Simulation summary

Experiment gives SO2 (phase not stated) a density of 1.928 g/cm³ (82 K). According to PBEsol, sulfurous anhydride [Ama2, orthorhombic] has a volumetric mass density of 2.411 g/cc, an average nearest-neighbour interatomic distance of 1.524 Å, an a of 4.815 Å, a unit cell dimension b of 7.821 Å, a cell length c of 4.685 Å and a mean distance between the sulfur site and the 3 closest atoms of 1.600 Å.

At the HSE06 level, Ag₄Mg₂La [I4/mmm, tetragonal] (lattice fixed to that of SrMg₂Ag₄) (remark: doubtful) shows a D(E) averaged from about 0.2 eV below to about 0.2 eV above E_F of 0.486 states/eV per atom.

At the LDA level, zinc silicon nitride [I-42d, tetragonal] ((001) plane strained biaxially by +2.4%, remaining dimensions unchanged) shows a calculated bandgap of 3.0 eV.

At the OFR2 level, Pt4S5Se3 [Pm] shows a calculated bandgap of 0.3 eV.

At the PBEsol level, Cr4Te5Se3 [R3] shows a bulk modulus B of 74 GPa.

According to r²SCAN, Zr2CO [R-3m] has a heat of formation of -2.0 eV atom⁻¹.

According to PBEsol, GeSe₂O₆ [P2₁/c, monoclinic] (biaxially strained by -1% in the (100) plane) has an ε_s of 9.

At the HSE06 level, chalcopyrite copper gallium ditelluride (under uniaxial strain of +3% in the [110] direction) (remark: without LO-TO splitting) shows a highest optical phonon frequency at Γ of 208 1/cm.

At the rVV10 level, Ti₂GeSSe₅ [P3m1, trigonal] shows a calculated bandgap of 0.0 eV.

In experiments on CaCO3 (R-3c), the volume is 12.25 Å³/atom (297 K, diffraction). At the BEEF-vdW level, calcium carbonate [Imm2, orthorhombic] shows a V/N of 13 Å³/atom.

At the r²SCAN level, ScSn3C3N [Pm] shows a calculated bandgap of 1.7 eV.

According to r²SCAN+SOC, Zn₂HgMgSe₄ [P-4m2, tetragonal] (biaxially strained by -4.5% in the (001) plane) has an elastic strain energy of 21.14 meV per atom and a mean in-plane normal stress in the tension-positive convention of -3.138 GPa.